According to DFT (r2SCAN), PtMg₂LaGe (I4mm) has a magnitude of CQ(Mg) of 4.62 MHz, a highest Mg NQR frequency of 1.35 MHz, a germanium electric field gradient (Vzz) of 4.87 ×10²¹ V/m², an EFG asymmetry parameter η at the Ge site of 0.00, a magnitude of CQ(Ge) of 23.1 MHz and a highest Ge NQR frequency of 3.85 MHz.
According to DFT (r2SCAN), BaIrO3 (C2/c) has a reflectance at 450 nm of 19 %, a reflectance at 550 nm of 21 %, a reflectance at 633 nm of 20 % and a reflectance at 650 nm of 20 %.
At the DFT (r2SCAN) level, MoSi (P4/nmm) shows a molybdenum 4d density of states at the Fermi energy per eV per molybdenum atom of 0.48 and a silicon 3p density of states at the Fermi energy per eV per silicon atom of 0.076.
According to r²SCAN+rVV10, Np₂YRb₃Se₆ (C2/m) has an effective density of states for holes at T = 300 K of 3e+19 per cm³, a ΔE to next VB (same spin) of 0.08 eV and a depth of the opposite-spin valence-band top below the VBM of 1.59 eV.
According to DFT (r2SCAN), Cr2MnFe (Pmmm) has a cell volume per atom of 12.4 Å^3/atom.
At the r²SCAN shifted to the HSE06 gap + SOC level, SnLi₂I₆ (P3̄1m) shows a refractive index perpendicular to the c axis at 589 nm of 2.49 and a refractive index nc at 589 nm of 2.34.
According to DFT (r2SCAN), AlZn₄Ba₂Si₃ (P4̄m2) has a colour parameter L* of 76, a CIELAB a* of 1, a b* value of -6 and a metric chroma C*ab of 6.
At the DFT (r2SCAN) level, Ni₅ZnSe₈ (F4̄3m) shows a zinc electric field gradient (Vzz) of 0.00 ×10²¹ V/m².
According to r²SCAN+rVV10, BeZnTe₂ (Pmc2₁) has a Zn 3d orbital occupancy per atom of 10, a normalized first moment of the occupied Zn 3d projected density of states about the VBM of -7.08 eV, a Te 5s orbital occupancy per atom of 1.6, a normalized first moment of the occupied Te 5s projected density of states about the VBM of -11.38 eV, a Te 5p orbital occupancy per atom of 4.6 and a normalized first moment of the occupied Te 5p projected density of states about the VBM of -2.79 eV.
At the r²SCAN+rVV10 level, Sn₂P₂Se₆ (Pc) shows a Sn 5s orbital occupancy per atom of 1.9, a normalized first moment of the occupied Sn 5s projected density of states about the VBM of -5.36 eV, a Sn 5p orbital occupancy per atom of 1.7, a P 3p orbital occupancy per atom of 3.0, a Se 4p orbital occupancy per atom of 4.4 and a normalized first moment of the occupied Se 4p projected density of states about the VBM of -2.58 eV.
At the r²SCAN + SOC level, ZrHSeBr (R3m) shows a VB spin splitting of 190 meV and an energy separation of the spin-split conduction bands of 28 meV.
At the DFT (r2SCAN) level, BiAu₄Sb₃ (Pm3̄m) shows a mean Bader basin volume V_Bader of Au of 24.3 Å3, a mean Bader basin volume V_Bader of Bi of 23.4 Å3 and a mean Bader basin volume V_Bader of Sb of 23.2 Å3.
At the DFT (r2SCAN) level, ordered YPd₂Ge₀.₅Si₁.₅ (P4̄m2) shows a Ge 4p orbital occupancy per atom of 2.9, a centre of gravity of the occupied Ge 4p states with respect to the Fermi energy of -3.89 eV, a Si 3p orbital occupancy per atom of 2.9 and a centre of gravity of the occupied Si 3p states with respect to the Fermi energy of -3.56 eV.
At the DFT (r2SCAN) level, rhombohedral Li₃In₂P₃O₁₂ shows a cell volume per atom of 12.3 Å^3/atom.
At the DFT (r2SCAN) level, langbeinite K₂Mg₂S₃O₁₂ shows a density-of-states mass of conduction electrons of 0.52 m_0, an effective density of states for electrons at T = 300 K of 9.4e+18 per cm³, an energy separation to the next conduction band of 1.37 eV, an effective mass of a hole (m*h) of 24 m_0, a hole density-of-states effective mass of 20 m_0 and an effective density of states for holes at T = 300 K of 2.2e+21 per cm³.
According to DFT (r2SCAN), Rh₂Ba₃O₉ (R3̄c) has a mean net atomic charge of Ba from Bader analysis of 1.64 e, a mean net atomic charge of Rh from Bader analysis of 1.88 e and a mean net atomic charge of O from Bader analysis of -0.97 e.
According to hybrid DFT (HSE06), NpCaLi₂F₈ (C2) has a calculated band gap Eg of 4.07 eV.
According to DFT (r2SCAN), ScZr3Nb (P-1) has a Sc 3d orbital occupancy per atom of 1.8, a centre of gravity of the occupied Sc 3d states with respect to the Fermi energy of -1.12 eV, a Zr 4d orbital occupancy per atom of 3.1, a centre of gravity of the occupied Zr 4d states with respect to the Fermi energy of -1.46 eV, a Nb 4d orbital occupancy per atom of 4.3 and a centre of gravity of the occupied Nb 4d states with respect to the Fermi energy of -1.65 eV.
At the r²SCAN+rVV10 level, Bi₂Sr₆AsS (P2₁/c) shows a nearest-neighbour bond length d(Sr–S) of 2.95 angstrom, a nearest-neighbour bond length d(Sr–As) of 2.98 angstrom and a nearest-neighbour bond length d(Sr–Bi) of 3.37 angstrom.
According to r²SCAN+U, MnMg₃Tl₄F₁₂ (Im3̄m) has an energy above the ground-state hull of 2 meV/atom, a ρ of 6.96 g/cm^3 and a DFT+SOC formation energy of -2.918 eV/atom.
According to DFT (r2SCAN), CuPd₄As₂ (P4/mmm) has a colour parameter L* of 76, a CIELAB a* of 4, a b* value of 4 and a metric chroma C*ab of 6.
According to DFT (r2SCAN), PdTa4S8 (P63/mmc) has a worst-axis ρ0λ of 38.5 ×10⁻¹⁶ Ω m² and a spin polarization of the current of -6 %.
At the DFT (r2SCAN) level, LiYPdGe (F-43m) shows a calculated band gap Eg of 0.52 eV.
At the r²SCAN+rVV10 level, γ-ZnCl₂ shows a cell volume per atom of 23.6 Å^3/atom. When ZnCl2 (P21/c) is measured, the volume is 25.33 Å³/atom (diffraction).
At the DFT (r2SCAN) level, ZrAgF₆ (P1̄) shows an effective hole mass at 14 degrees from the direction perpendicular to the a–c plane of 5.2 m_0, a hole band mass in a direction inclined at 16° to [001] of 19 m_0 and a hole effective mass along a direction 14° from [111̄] of 26 m_0.
At the DFT (r2SCAN) level, Rh₄LaCaGe₄ (P4/mmm) shows a reflectance at 450 nm of 44 %, a reflectance at 550 nm of 45 %, a reflectance at 633 nm of 49 % and a reflectance at 650 nm of 49 %.
According to DFT (r2SCAN), Au₃WTi₄ (P4/mmm) has a wavelength of the dip in R(λ) of 720 nm and a R at the reflectance dip of 52 %.
At the DFT (r2SCAN) level, BaNiGa4 (Pmma) shows a volume-normalized absorption cross section of a small nanosphere in water (400–700 nm) of 13 μm²/μm³ and a volume-normalized absorption cross section of a small nanosphere in water (700–1350 nm) of 5.3 μm²/μm³.
At the DFT (r2SCAN) level, ZnSr₂Ge₃ (Fmmm) shows a Zn 3d orbital occupancy per atom of 9.9, a centre of gravity of the occupied Zn 3d states with respect to the Fermi energy of -8.12 eV, a Ge 4s orbital occupancy per atom of 1.5, a centre of gravity of the occupied Ge 4s states with respect to the Fermi energy of -9.18 eV, a Ge 4p orbital occupancy per atom of 3.5 and a centre of gravity of the occupied Ge 4p states with respect to the Fermi energy of -3.10 eV.
At the DFT (r2SCAN) level, Ti4NbIr3 (Pmmm) shows a titanium 3d density of states at the Fermi energy per eV per titanium atom of 0.51, a niobium 4d density of states at the Fermi energy per eV per niobium atom of 0.63 and an iridium 5d density of states at the Fermi energy per eV per iridium atom of 0.47.
At the DFT (r2SCAN) level, WNi6Ir (Fmmm) shows a real part ε1 of the complex permittivity for 633 nm light of -9.0 and an ε2 at 633 nm of 33.
According to r²SCAN+rVV10, Rb₄P₂S₆ (P2₁/c) has a mean Bader basin volume V_Bader of Rb of 28.4 Å3, a mean Bader basin volume V_Bader of P of 10.9 Å3 and a mean Bader basin volume V_Bader of S of 35.2 Å3.